DFT results

| Crystal | Space group | System | experiment | Functional | Remark | Result |
|---|---|---|---|---|---|---|
| Ca2 Ge1 | Fm-3m | ε_biax = +1.5% in the (001) plane | - | DFT (PBE) | - | energy relative to the unstrained structure 3.498 meV atom⁻¹; mean in-plane stress σ∥ (positive = tensile) 1.267 GPa |
| B1 PbS | - | [001] axis strained by +2.4%, remaining dimensions unchanged | unstrained PbS (NaCl type, Fm-3m): band gap 0.42 eV (300 K, direct) | rev-vdW-DF2 | - | calculated energy gap 0.5 eV |
| Al1 B1 N2 | R3m | - | - | DFT (PBE) | - | lattice parameter a 2.866 Å; c-axis lattice parameter 14.06 Å; volumetric mass density 3.276 g/cm³; mean nearest-neighbor separation 1.650 Å; shortest center-to-vertex distance in the Al coordination polyhedron 1.814 Å; longest Al–X distance (X = first-shell neighbor) 1.888 Å |
| Cu1 Pb1 S2 | P4/mmm | - | - | MACE-MPA-0 (machine-learned potential) | - | average volume per atom 21 A^3/atom |
| GeSiS4 | I-4 | +2.4% uniaxial strain along [110] | - | HSE06 hybrid DFT | - | calculated minimum direct band gap 3.696 eV |
| S1 Te1 Zn2 | R3m | uniaxial strain ε = +1.5% along [0001] | unstrained ZnS0.5Te0.5 (alloy): band gap 2.36 eV | r2SCAN meta-GGA | - | calculated energy gap 0.7 eV |
| CoCu | R-3m | - | - | PET-OMat-S (machine-learned potential) | without LO-TO splitting | highest-frequency Γ mode without LO–TO splitting 270 cm-1 |
| Al1 O4 Sb1 | P3_121 | +3% equibiaxial strain in (0001), other strain components zero | - | DFT (PBE) | - | calculated minimum direct band gap 2.708 eV |
| Pd2Ni2GeSi3 | Pm | -3.6% biaxial strain in the (010) plane | - | DFT (PBEsol) | - | density of electronic states g(E) within roughly 0.2 eV on either side of the Fermi level 0.267 states/eV per atom |
| Al2 Ti1 | Cmmm | uniaxial strain ε = +1.2% along [100] | - | DFT (PBE) | - | lowest ω_opt(Γ) (< 0 if imaginary) 206.0 cm-1 |
| Ba2RuNbO6 | Fm-3m | - | - | DFT (PBE) | - | density of electronic states g(E) within roughly 0.2 eV on either side of the Fermi level 0.344 states/eV per atom; DOS spin polarization near EF -84.86 %; largest local magnetic moment (spin contribution) 0.761 μ_B |
| B4 W1 | Immm | ε_biax = +1.5% in the (001) plane | unstrained B4 W1 (P63/mmc): volume 7.42 Å³/atom (diffraction) | r2SCAN meta-GGA | - | average volume per atom 9 A^3/atom |
| O5 Ta2 | Cmmm | +1% equibiaxial strain in (100), other strain components zero | - | r2SCAN meta-GGA | - | mean nearest-neighbor separation 1.948 Å; shortest center-to-vertex distance in the O coordination polyhedron 1.914 Å; longest O–X distance (X = first-shell neighbor) 2.230 Å |
| Lu1 O7 Sc1 Si2 | C2 | [100] axis strained by -2.25%, remaining dimensions unchanged | - | DFT (PBE) | doubtful | energy relative to the unstrained structure 6.146 meV atom⁻¹ |
| Pt2 Ru3 | I4/mmm | ε_biax = -0.8% in the (001) plane | - | DFT (PBE) | - | average volume per atom 14 A^3/atom |
| CoSe | Fm-3m | at 3 GPa | CoSe (P63/mmc) at ambient pressure: volume 15.12 Å³/atom (diffraction) | DFT (PBEsol) | - | average volume per atom 14 A^3/atom |
| Cd2 Mg1 P2 | P-3m1 | under 6 GPa | - | PET-OMat-S (machine-learned potential) | - | average volume per atom 19 A^3/atom |
| Ba2SrTi3O9 | Cmmm | +2.4% uniaxial strain along [100], other dimensions held | - | SevenNet-l3i5 (machine-learned potential) | - | energy relative to the unstrained structure 6.629 meV atom⁻¹; σ (uniaxial, tension positive) 6.739 GPa |
| hexagonal diamond Si | P63/mmc | - | Si (diamond, Fd-3m): bulk modulus 99 GPa | DFT-LDA | - | incompressibility 97 GPa |
| CsCl-type PdAl | - | under 10 GPa | - | MEAM (force field) | without LO-TO splitting | highest-frequency Γ mode without LO–TO splitting 286 cm-1 |
| Ga2Al4PAs5 | Cm | - | - | MACE-MPA-0 (machine-learned potential) | - | shear modulus (VRH average) 34.48 GPa; modulus of elasticity (Hill average) 90.43 GPa; polycrystalline Poisson's ratio ν (Hill average) 0.311; hardness (Vickers, empirical estimate) 5.206 GPa; polycrystalline P-wave velocity 5.677 km s⁻¹; aggregate shear-wave velocity VS 2.971 km s⁻¹ |
| ScMo2Cr | P2/m | - | - | SevenNet-0 (machine-learned potential) | - | average volume per atom 16 A^3/atom |
| CsMnI3 | P63/mmc | +2.4% shear strain between [1-100] and [0001] | unstrained CsMnI3 (P63/mmc): ordered moment 3.7 μB (powder, for Mn, neutron diffraction) | DFT (PBE) | - | largest local magnetic moment (spin contribution) 4.224 μ_B; energy relative to the unstrained structure 0.067 meV atom⁻¹; shear stress τ 0.020 GPa |
| Nb | Fm-3m | - | Nb (phase not stated): band gap 0 eV (a metal, no gap) | SCAN | - | calculated energy gap 0.0 eV |
| PbSi | I-4m2 | - | - | DFT (PBEsol) | - | density of electronic states g(E) within roughly 0.2 eV on either side of the Fermi level 0.462 states/eV per atom; mean magnitude of the group velocity on the Fermi surface 12.06 10⁵ m/s |
| chalcopyrite AgGaS2 | I-42d | under 1 GPa | AgGaS2 (I-42d) at ambient pressure: band gap 2.75 eV (298 K) | HSE06 hybrid DFT | - | calculated minimum direct band gap 2.226 eV |
| Mo2Ru3 | R-3m | +1% biaxial strain in the (10-10) plane | - | PW91 | - | density of electronic states g(E) within roughly 0.2 eV on either side of the Fermi level 1.246 states/eV per atom |
| I1 P1 Pb1 Sr1 | R3m | - | - | DFT (PBEsol) | - | calculated minimum direct band gap 1.561 eV |
| Hf1 O4 Zr1 | I-4m2 | shear strain of +4.5% between the [110] and [001] directions | - | PET-OMat-S (machine-learned potential) | - | energy relative to the unstrained structure 2.449 meV atom⁻¹; shear stress τ 1.171 GPa |
| Cd3 O10 S3 | P2_1 | - | - | HSE06@PBE | - | calculated energy gap 5.0 eV |
| ScGa3N4 | P-6m2 | at 6 GPa | - | DFT-LDA | - | average volume per atom 11 A^3/atom |
| Cu2 Ti1 V1 | Pmm2 | - | - | DFT (PBE) | - | E_f 0.1 eV/atom |